ordered In₀.₅Ga₀.₅Sb (#156) was studied in CHGNet 0.3.0 (machine-learned potential), where its V/N equals 33 Å³ per atom.

Al1 As1 Ga3 P3 (#8) ([010] axis strained uniaxially by +3%) was studied in GFN1-xTB (tight binding), where its energy relative to the unstrained structure equals 5.686 meV/atom and its uniaxial stress (tension positive) equals 2.671 GPa.

ordered Hf₁.₅Ti₁.₅N₂ (#155) was studied in PET-OMat-S (machine-learned potential), where its G_Hill equals 115.3 GPa, its polycrystalline Young's modulus (Hill) equals 292.2 GPa, its elastic constant C11 equals 354.1 GPa, its elastic constant C12 equals 135.3 GPa, its elastic constant C13 equals 129.1 GPa and its elastic constant C33 equals 391.2 GPa.

Within PBEsol, iron palladium (#221) (remark: not the ground state) is found to have a DOS within ~0.2 eV of EF of 1.454 states/eV per atom, a mean Fermi velocity ⟨vF⟩ of 2.709 10⁵ m/s, an electron spin polarization in an energy window around EF of -85.58 % and a maximum local spin moment of 3.090 Bohr magnetons. In the lab, FePd (CuAuI type, P4/mmm) shows an ordered moment of 2.85 μB (for Fe).

Nb1 Ni1 Si1 (#216) was studied in PBE, where its D_calc equals 6.553 g/cm³, its mean nearest-neighbour (NN) spacing equals 2.454 Å, its unit-cell parameter a equals 5.668 Å and its ⟨dNN⟩ (Nb site, 4-fold coordination) equals 2.454 Å.

Within r2SCAN, Cu1 H2 K1 O2 (#6) (remark: doubtful) is found to have a directionally averaged hole effective mass (harmonic mean) of 3.572 mₑ.

Cd2Ge2P3Cl3 (C2/m) was studied in PBE+D3(BJ), where its DOS within ~0.2 eV of EF equals 0.288 states/eV per atom.

La2LuAlO6 (C2/m) (-2.4% uniaxial strain along [010]) was studied in r2SCAN, where its unit-cell parameter a equals 9.755 Å, its b-axis length equals 5.482 Å, its c-axis length equals 5.712 Å, its D_calc equals 7.573 g/cm³, its mean nearest-neighbour (NN) spacing equals 2.035 Å and its shortest O nearest-neighbour distance equals 1.889 Å.

ordered Hf₀.₂₅Zr₀.₇₅O₂ (#115) was studied in HSE06@PBE, where its calculated direct band gap equals 6.145 eV.

Within PBEsol, Ge1 Sc2 Se2 Te2 (#25) (biaxially strained by +1.5% in the (010) plane) (remark: doubtful: the gap is so narrow that the bands may be crossed or inverted) is found to have a calculated direct band gap of 0.401 eV.

Within HSE06@PBE, Ge2SnSiO8 (P1) (-2.25% biaxial strain in the (001) plane, other dimensions held) is found to have a calculated direct band gap of 5.226 eV.

Fe1 La1 O2 S1 (#123) was studied in PBE, where its DOS within ~0.2 eV of EF equals 0.542 states/eV per atom, its electron spin polarization in an energy window around EF equals -56.76 % and its maximum local spin moment equals 2.737 Bohr magnetons.

cubic lanthanum aluminate (#221) (biaxially strained by +1.6% in the (001) plane) was studied in LDA, where its electron effective mass m* equals 0.50 mₑ.

Within r2SCAN, NbGe2 (Pnma) is found to have a DOS within ~0.4 eV of EF of 0.510 states/eV per atom.

Mo2 Nb1 S8 W1 (#25) ([010] axis strained uniaxially by -3%) was studied in vdW-DF-C09, where its DOS within ~0.4 eV of EF equals 0.238 states/eV per atom.

ordered GaAs₀.₅P₀.₅ (#8) ([001] axis strained uniaxially by -2%) was studied in PBEsol, where its electron effective mass m* equals 0.15 mₑ.

Within HSE06@PBE, ordered Cs₀.₆K₀.₄Cl (#123) is found to have a calculated VBM–CBM gap of 6.2 eV.

CoNiSn4 (P4/nmm) was studied in MACE-MPA-0 (machine-learned potential), where its G_Hill equals 33.65 GPa, its polycrystalline Young's modulus (Hill) equals 88.71 GPa, its elastic constant C11 equals 125.5 GPa, its elastic constant C12 equals 73.15 GPa, its elastic constant C13 equals 46.69 GPa and its elastic constant C33 equals 147.8 GPa.

GaAlP2 (R3m) was studied in SevenNet-0 (machine-learned potential), where its elastic constant C44 equals 26.13 GPa, its Poisson's ratio νH in the Hill approximation equals 0.332, its empirical Vickers hardness estimate equals 4.431 GPa, its longitudinal wave velocity of the polycrystalline aggregate equals 6.080 km s⁻¹, its polycrystalline transverse sound velocity equals 3.049 km s⁻¹ and its Debye temperature from elastic constants equals 369.8 K.

2H-silver (biaxially strained by +0.75% in the (0001) plane) was studied in SCC-DFTB (tight binding), where its V/N equals 19 Å³ per atom. As measured, unstrained Ag (P63/mmc) has a volume of 17.81 Å³/atom (diffraction).

D022 VNi₃ (at 3 GPa) was studied in MACE-MPA-0 (machine-learned potential), where its V/N equals 11 Å³ per atom. When VNi3 (I4/mmm) at ambient pressure is measured, the volume is 11.31 Å³/atom (diffraction).

Rb2TaNbO6 (P4/mmm) was studied in LDA (remark: doubtful), where its directionally averaged hole effective mass (harmonic mean) equals 1.323 mₑ.

cubic sodium selenoantimonate was studied in PBEsol, where its V/N equals 25 Å³ per atom. Experiment gives it a volume of 26.38 Å³/atom (diffraction).

VMoO5 (I4mm) was studied in PBE, where its formation energy from the elements equals -2.0 eV atom⁻¹.

Within AM05, BaSr2Zr3O9 (P4/mmm) is found to have an electron effective mass m* of 0.48 mₑ.

Pt1 Si1 Zr1 (#216) was studied in PBEsol, where its calculated VBM–CBM gap equals 1.3 eV.

Al2 Ga1 (#139) (at 4 GPa) was studied in PBE (remark: without LO-TO splitting), where its highest Γ-point phonon frequency equals 295 cm⁻¹.

ordered Zr₀.₅Ti₀.₅O₂ (#12) was studied in r2SCAN, where its V/N equals 13 Å³ per atom.

GaAlN2 (P3m1) (+1.5% biaxial strain in the (11-20) plane, other dimensions held) was studied in PBE, where its lowest zone-center optical phonon frequency (negative if imaginary) equals 182.0 cm⁻¹, its orientationally averaged electronic relative permittivity εr,∞ equals 5.279 and its static refractive index n(0) averaged over directions equals 2.298. When Al0.5Ga0.5N (alloy, P63mc) is measured, the electronic permittivity is 4.4 (film, in the basal plane, infrared ellipsometry).

Within PBE0@PBE, cubic BaSnO3 (Pm-3m) (-0.5% uniaxial strain along [111]) is found to have a calculated direct band gap of 3.739 eV. When unstrained BaSnO3 (Pm-3m) is measured, the smallest direct gap is 3.5 eV (single crystal, onset of direct absorption, approximate, ellipsometry).

Within MACE-MPA-0 (machine-learned potential), Ga1 Se4 Ta1 (#10) (remark: doubtful: it includes the strain energy of another functional's geometry) is found to have a formation energy from the elements of -0.5 eV atom⁻¹.

Al1 Ga1 O6 Rb6 (#8) (biaxially strained by -3.6% in the (001) plane) was studied in PBE, where its V/N equals 20 Å³ per atom.